{"compound": "BaSi₆N₈", "space_group": "Imm2", "system": "+0.5% biaxial strain parallel to (100)", "method": "MACE-MPA-0 (machine-learned potential)", "average volume per atom [A^3/atom]": 12}
{"compound": "Ta₄Co₆AgCu", "space_group": "Cm", "method": "PET-OMat-S (machine-learned potential)", "average volume per atom [A^3/atom]": 13}
{"compound": "L12 Fe₃Pt", "space_group": "Pm-3m", "method": "PBE", "average volume per atom [A^3/atom]": 13, "expt.": "volume 12.97 Å³/atom (diffraction)"}
{"compound": "La₂ScAlO₆", "space_group": "P-6m2", "method": "PBE", "average volume per atom [A^3/atom]": 15}
{"compound": "Sr₃SnTiO₇", "space_group": "I4mm", "method": "PBEsol", "average volume per atom [A^3/atom]": 14}
{"compound": "SiGe5N8", "space_group": "Cc", "method": "PBEsol", "average volume per atom [A^3/atom]": 12}
{"compound": "Co4SO7", "space_group": "I-4m2", "method": "PBE+U", "average volume per atom [A^3/atom]": 11}
{"compound": "InAlAsBi", "space_group": "Pmm2", "method": "r²SCAN", "average volume per atom [A^3/atom]": 30}
{"compound": "In₃P₂Sb", "space_group": "I-4m2", "system": "at p = 4.5 GPa", "method": "PBE+D4", "average volume per atom [A^3/atom]": 27}
{"compound": "TiSnO4", "space_group": "Pnc2", "method": "rigid-ion Morse (force field)", "average volume per atom [A^3/atom]": 11}
{"compound": "ordered Ba₀.₅Ca₀.₅FI", "space_group": "R3m", "method": "PBEsol", "average volume per atom [A^3/atom]": 29}
{"compound": "NiAs-type PtPb", "system": "+1% biaxial strain parallel to (10-10)", "method": "LAK", "average volume per atom [A^3/atom]": 25, "expt.": "unstrained PtPb (P63/mmc): volume 21.49 Å³/atom (diffraction)"}
{"compound": "FeCo₆", "space_group": "R-3m", "system": "+0.75% biaxial strain parallel to (0001)", "method": "PET-OMat-S (machine-learned potential)", "average volume per atom [A^3/atom]": 11}
{"compound": "RbWP₂F", "space_group": "P4/mmm", "method": "optB86b-vdW", "average volume per atom [A^3/atom]": 20}
{"compound": "ordered Ba₀.₅Sr₀.₅RuO₃", "space_group": "Fm-3m", "method": "PBEsol", "average volume per atom [A^3/atom]": 12}
{"compound": "AlB2Sb3", "space_group": "Amm2", "method": "rVV10", "average volume per atom [A^3/atom]": 27}
{"compound": "ordered Sn₀.₃₇₅Si₀.₁₂₅Ge₀.₅", "space_group": "P-43m", "method": "r²SCAN", "average volume per atom [A^3/atom]": 27}
{"compound": "Mg₄HfN₄", "space_group": "P-43m", "method": "TPSS", "average volume per atom [A^3/atom]": 13}
{"compound": "rock-salt rubidium bromide", "system": "at p = 1 GPa", "method": "MACE-MPA-0+D3(BJ) (machine-learned potential)", "average volume per atom [A^3/atom]": 38, "expt.": "RbBr (Fm-3m) at ambient pressure: volume 40.65 Å³/atom (diffraction)"}
{"compound": "pyrochlore-type lanthanum zirconate", "system": "uniaxial strain ∥ [001]: -2.4%", "method": "PBEsol", "average volume per atom [A^3/atom]": 14, "expt.": "unstrained La2Zr2O7 (Fd-3m): volume 14.35 Å³/atom (diffraction)"}
{"compound": "silver copper sulfide", "space_group": "Cmcm", "method": "PBE", "average volume per atom [A^3/atom]": 19, "expt.": "volume 18.00 Å³/atom (diffraction)"}
{"compound": "ordered GeS₀.₂Se₀.₈", "space_group": "R-3m", "method": "PET-OMat-S (machine-learned potential)", "average volume per atom [A^3/atom]": 22}
{"compound": "Si2CGe", "space_group": "Cm", "method": "LDA", "average volume per atom [A^3/atom]": 15}
{"compound": "AlBNSb", "space_group": "Pmm2", "system": "at 4.5 GPa", "method": "PBE+D3(BJ)", "average volume per atom [A^3/atom]": 14}
{"compound": "Mn", "space_group": "Im-3m", "method": "BLYP", "remark": "not the ground state", "average volume per atom [A^3/atom]": 11, "expt.": "Mn (I-43m): volume 12.21 Å³/atom (298 K, diffraction)"}
{"compound": "MnFePd₃Ni₃", "space_group": "P-4m2", "system": "+0.5% biaxial strain parallel to (001)", "method": "PBEsol", "average volume per atom [A^3/atom]": 13}
{"compound": "ordered Hg₀.₅Zn₀.₅S", "space_group": "Cm", "system": "uniaxial strain ∥ [010]: -3%", "method": "Stillinger-Weber (force field)", "average volume per atom [A^3/atom]": 22}
{"compound": "ordered CdS₀.₅Te₀.₅", "space_group": "P-4m2", "system": "+1% biaxial strain parallel to (110)", "method": "PBE", "average volume per atom [A^3/atom]": 31}
{"compound": "Ga3AlO6", "space_group": "Cm", "system": "+1.5% uniaxial strain along [001]", "method": "MACE-MPA-0 (machine-learned potential)", "average volume per atom [A^3/atom]": 11}
{"compound": "LaFe₂P₂", "space_group": "I4/mmm", "method": "PET-OMat-S (machine-learned potential)", "average volume per atom [A^3/atom]": 16}
{"compound": "Zr₃Sn", "space_group": "Fm-3m", "system": "uniaxial strain ∥ [111]: +3%", "method": "PBEsol", "average volume per atom [A^3/atom]": 22, "expt.": "unstrained Zr3Sn (Pm-3n): volume 22.31 Å³/atom (diffraction)"}
{"compound": "ordered Cu₂Sb₀.₅As₀.₅", "space_group": "P4mm", "method": "LAK", "average volume per atom [A^3/atom]": 16}